Calculated properties

Compound & Symmetry & System & Theory & Remark & Result & experimental value \\
\hline
MoRu3Si2 & P4/mmm & - & LDA & - & density of states N(E) averaged over approximately E$_{F}$ ± 0.2 eV 0.433 states/eV per atom & - \\
tetragonal Mn$_{4}$TaHf$_{3}$(110) surface & P4/mmm & 6.6 Å film & PBEsol & - & surface energy σ 2.53 J/m^2 & - \\
wakefieldite (yttrium vanadate) & - & - & LDA & - & calculated largest spacing between adjacent energy levels near the Fermi level 2.944 eV; calculated energy gap between occupied and unoccupied states 2.944 eV & optical gap 3.7 eV (powder, 295 K, inflection point of the photoluminescence excitation edge) \\
monoclinic Al$_{12}$Nb$_{3}$Ta & P2/m & Ga-on-Al substitution (Ga$_{\mathrm{Al}}$) (site 1 of 6), 1 in 24 & MACE-MPA-0 (machine-learned potential) & - & energy of substitution 0.14 eV & - \\
triclinic MnCa$_{2}$N$_{3}$ & P$\bar{1}$ & - & r²SCAN & doubtful & Hill-averaged shear modulus G$_{H}$ 54.94 GPa; Hill-averaged Young's modulus 141.3 GPa; Poisson's ratio ν$_{H}$ in the Hill approximation 0.286; polycrystalline longitudinal sound velocity 7.061 km s⁻¹; isotropic aggregate V$_{S}$ 3.866 km s⁻¹; Debye temperature (elastic) 541.2 K & - \\
hexagonal Ga$_{2}$Cu$_{3}$Sc & P6$_{3}$/mmc & - & r²SCAN & - & formation energy -0.32 eV atom⁻¹ & - \\
monoclinic Zn$_{11}$Y$_{3}$ & C2/m & neutral Y self-interstitial (Y$_{\mathrm{i}}$), 28-atom cell, Y-rich & r²SCAN & - & ΔE$_{f}$ 2.25 eV & - \\
Ta5Si3 & Fmmm & Ni substituting for Si (9-fold site), 1 in 12 & r2SCAN+rVV10 & - & density of states N(E) averaged over approximately E$_{F}$ ± 0.4 eV 0.289 states/eV per atom & - \\
monoclinic Sn$_{4}$SiGe$_{5}$ & Cm & In-on-Sn substitution (In$_{\mathrm{Sn}}$) (site 2 of 4), 1 in 12 & r²SCAN & - & energy of substitution 0.09 eV & - \\
hexagonal niobium(III) nitride (NbN) & P$\bar{6}$2m & neutral Nb monovacancy (V$_{\mathrm{Nb}}$) (3-fold site), 36-atom cell, N-rich & r2SCAN+SOC & - & ΔE$_{f}$ 2.23 eV & - \\
Ni5Ga4Al & P4/mmm & - & HSEsol & - & calculated bandgap energy 0.00 eV & - \\
rhombohedral Cu$_{3}$Ni$_{3}$Co(11$\bar{2}$0) surface & R3m & 3.7 Å film & PBEsol & - & E$_{vac}$ − E$_{F}$ 4.56 eV & - \\
NiCo3Ru & Cmcm & - & PBEsol & - & D$_{calc}$ 10.24 g/cc; ⟨d$_{NN}$⟩ 2.464 Å; lattice parameter a 3.510 Å; unit-cell parameter b 17.62 Å; unit-cell edge length c 3.530 Å; average distance from Ru to its 12 nearest neighbors 2.511 Å & - \\
tetragonal Sn$_{2}$AgRh$_{2}$(100) surface & P4/mbm & 11.3 Å film & r²SCAN & - & E$_{vac}$ − E$_{F}$ 4.47 eV & - \\
orthorhombic In$_{2}$Mg$_{5}$Sr & Immm & neutral Mg-on-In antisite (Mg$_{\mathrm{In}}$), 24-atom cell, from the pure elements & SevenNet-0 (machine-learned potential) & - & ΔE$_{f}$ 0.87 eV & - \\
monoclinic Rh$_{2}$Au$_{2}$Sr$_{3}$Ge$_{4}$ & C2/m & Ag-on-Rh substitution (Ag$_{\mathrm{Rh}}$), 1 in 6 & PET-OMat-S (machine-learned potential) & - & energy of substitution 1.51 eV & - \\
tetragonal Fe$_{2}$MnF$_{8}$(110) surface & I$\bar{4}$2m & 10.0 Å film & r²SCAN & not the ground state & magnetization M 1.36 Bohr magnetons per atom & - \\
tetragonal IrW(110) surface & P4/mmm & 11.7 Å film & WC & doubtful: it includes the strain energy of another functional's geometry & surface energy σ 3.93 J/m^2 & - \\
tetragonal AgPt$_{3}$La$_{2}$Si$_{4}$ & P$\bar{4}$m2 & neutral Si-on-Pt antisite (Si$_{\mathrm{Pt}}$) (5-fold site), 40-atom cell, from the pure elements & r2SCAN+SOC & doubtful: it includes the strain energy of another functional's geometry & ΔE$_{f}$ 2.01 eV & - \\
tetragonal AuY$_{2}$Si$_{2}$ & P4/mbm & - & PET-OMAD-S (machine-learned potential) & - & lowest optical phonon frequency at Γ (imaginary shown as negative) 53.44 cm-1 & - \\
monoclinic Ga$_{2}$In$_{4}$As$_{5}$Sb & P2 & neutral Ga monovacancy (V$_{\mathrm{Ga}}$), 24-atom cell, from the pure elements & WC & doubtful: it includes the strain energy of another functional's geometry & ΔE$_{f}$ 2.92 eV & - \\
Ti5V3C2N2 & Cm & (010) surface, 6.8 Å film & r2SCAN+rVV10 & doubtful: differences from other cells or methods may come from unequal k-meshes, smearings or other settings & largest on-site spin moment 1.064 μ_B & - \\
tetragonal Al$_{11}$Ti$_{5}$ & P4mm & Zn-on-Al substitution (Zn$_{\mathrm{Al}}$) (site 7 of 7), 1 in 22 & r²SCAN & - & energy of substitution 0.41 eV & - \\
Ti6ZnBi & P-6m2 & Sb substituting for Bi, 1 in 6 & r²SCAN & doubtful: the average over energy may be far from the value at the Fermi level itself, and can even change the other way & density of states N(E) averaged over approximately E$_{F}$ ± 0.4 eV 1.083 states/eV per atom & - \\
rhombohedral MoY$_{6}$O$_{12}$ & R$\bar{3}$ & La-on-Y substitution (La$_{\mathrm{Y}}$), 1 in 12 & PBEsol & - & energy of substitution 0.59 eV & - \\
tetragonal SnAu(110) surface & P4/mmm & 4.9 Å film & PBEsol & doubtful & density of states N(E) averaged over approximately E$_{F}$ ± 0.2 eV 0.523 states/eV per atom & - \\
trigonal Zn$_{5}$MgS$_{5}$Te & P3m1 & neutral Zn-on-Mg antisite (Zn$_{\mathrm{Mg}}$), 48-atom cell & TM & - & calculated largest spacing between adjacent energy levels near the Fermi level 0.407 eV; calculated energy gap between occupied and unoccupied states 0.407 eV & - \\
tetragonal Sn$_{2}$Ag & I4/mmm & neutral Sn-on-Ag antisite (Sn$_{\mathrm{Ag}}$), 27-atom cell, Ag-rich & BEEF-vdW & doubtful: it includes the strain energy of another functional's geometry & ΔE$_{f}$ 0.31 eV & - \\
Sc6ZnSb2 & P-62m & Hf substituting for Sc (12-fold site), 8.33% Hf & r²SCAN & - & lattice parameter a 7.723 Å; unit-cell edge length c 3.922 Å; doped-site bond distance d$_{avg}$, averaged over the 12 nearest neighbours 3.145 Å; ΔV$_{atom}$/V$_{atom}$ -0.606 % & - \\
tetragonal CuAg$_{2}$Au$_{5}$ & I4/mmm & - & PBEsol & - & bulk modulus K 158 GPa & - \\
monoclinic Sr$_{6}$SeTe$_{5}$ & C2/m & - & r²SCAN & - & lattice parameter a 8.130 Å; unit-cell parameter b 14.08 Å; unit-cell edge length c 8.127 Å & - \\
tetragonal hafnium titanate (HfTiO$_{4}$) & P$\bar{4}$2$_{1}$m & Cl-on-O substitution (Cl$_{\mathrm{O}}$) (next to 2 Hf and 1 Ti), 1 in 16 & AM05 & - & total spin magnetic moment of the cell 1 μ_B; largest on-site spin moment 0.348 μ_B & - \\